Within LDA, CaCu5-type YCo5 (-1.5% equibiaxial strain in (0001)) is found to have an electronic density of states near the Fermi level (within about 0.2 eV) of 1.729 states/eV per atom, a spin polarization P close to the Fermi level of -61.62 % and a largest on-site spin moment of 1.386 μ_B. As measured, unstrained YCo5 (P6/mmm) has an ordered moment of 1.72 μB (for Co, polarized neutron diffraction).
Within PBE, ScRe5Sn2C2 (I4/mmm) (remark: doubtful) is found to have an electronic density of states near the Fermi level (within about 0.2 eV) of 0.873 states/eV per atom.
Within r2SCAN, SrVBi2 (I4/mmm) (-1.5% equibiaxial strain in (001)) is found to have an electronic density of states near the Fermi level (within about 0.2 eV) of 0.372 states/eV per atom, a spin polarization P close to the Fermi level of 77.10 % and a largest on-site spin moment of 2.716 μ_B.
GaSb (P4/nmm) was studied in r2SCAN (remark: doubtful), where its electronic density of states near the Fermi level (within about 0.2 eV) equals 0.465 states/eV per atom and its ⟨v_F⟩ equals 8.962 10⁵ m/s.